DFT results

CSi7 (space group P-4m2, tetragonal) by GFN1-xTB (tight binding) → D(E) averaged from about 0.2 eV below to about 0.2 eV above EF 0.031 states/eV per atom, isotropic shear modulus μ (Hill approximation) 54.40 GPa, Hill Young's modulus EH 139.5 GPa, elastic constant C11 193.1 GPa, elastic constant C12 54.00 GPa, elastic constant C13 78.74 GPa
titanium(II) bromide (TiBr2), ultrathin sheet, uniaxially strained by +1.2% along a shortest lattice vector by r2SCAN meta-GGA → in-plane lateral strain -0.126 %
SnSb2S2Te2, ultrathin sheet, strained +1% along both in-plane axes by PET-OMAD-S (machine-learned potential) → energy relative to the unstrained structure 0.693 meV atom⁻¹, avg. in-plane σ2D (tension > 0) 0.543 N/m
Ta2Ru2IrCo3 (space group C2/m, monoclinic), biaxial ε∥ = +0.75%, (001) plane by DFT (PBEsol) → cell parameter a 9.164 angstrom, b-axis length 5.365 angstrom, lattice parameter c 5.298 angstrom, crystal density 14.54 g cm⁻³, average distance from each atom to its closest neighbor 2.649 angstrom, shortest Ru nearest-neighbour distance 2.649 angstrom
Mg2SSe (space group P63mc) by DFT (PBEsol) → lowest optical phonon frequency at Γ (imaginary shown as negative) 42.05 cm-1
RuTaO4 (space group Cmmm, orthorhombic) by DFT-LDA → formation energy -2.29 eV atom⁻¹
vaterite calcium carbonate (Ama2 model), biaxial ε∥ = -1%, (001) plane by DFT (PBE) → energy relative to the unstrained structure 0.963 meV atom⁻¹, average of the two in-plane principal stresses (tension taken as positive) -0.995 GPa
Ni4TiPbO8 (space group F-43m, cubic) by r2SCAN meta-GGA (remark: not the ground state; doubtful: the gap is so narrow that the bands may be crossed or inverted) → calculated band gap 0.14 eV
BiSbSe2Te (space group R3m) by DFT-LDA → incompressibility 47 GPa [experiment: BiSbSe2Te (alloy, R-3m): bulk modulus = 46.5 GPa (high-pressure X-ray diffraction)]
SnSi2Ge3 (space group P3m1, trigonal), under an applied pressure of 2 GPa by LDA (VWN) → D(E) averaged from about 0.2 eV below to about 0.2 eV above EF 0.066 states/eV per atom
2H-SnS2 (space group P-3m1) by TASK → calculated direct band gap 2.656 eV [experiment: smallest direct gap = 2.88 eV (CdI2 type (C6), direct transition, optical absorption)]
GaAl3O6 (space group R3) by HSE06@PBE → calculated direct band gap 6.356 eV [experiment: GaAl3O6 (alloy, R-3c): band gap = 7.88 eV (film, XPS energy-loss onset)]
potassium yttrium tetrafluoride (KYF4) (space group R-3m, rhombohedral), -3.6% strain along [11-20], no Poisson relaxation by DFT (PBEsol) → calculated band gap 7.31 eV
Li2TaNbO6 (space group C2, monoclinic), +3% strain along [001], no Poisson relaxation by PET-MAD-S 1.6 (machine-learned potential) → energy relative to the unstrained structure 3.526 meV atom⁻¹, σ_uniaxial (tensile > 0) 3.016 GPa
MgCdZnO3 (space group Imm2) by DFT (PBE) → lowest optical phonon frequency at Γ (imaginary shown as negative) 81.34 cm-1
LaNbS4 (space group Cm, monoclinic), under an applied pressure of 0.5 GPa by PBE+D3(BJ) (remark: doubtful) → D(E) averaged from about 0.2 eV below to about 0.2 eV above EF 0.324 states/eV per atom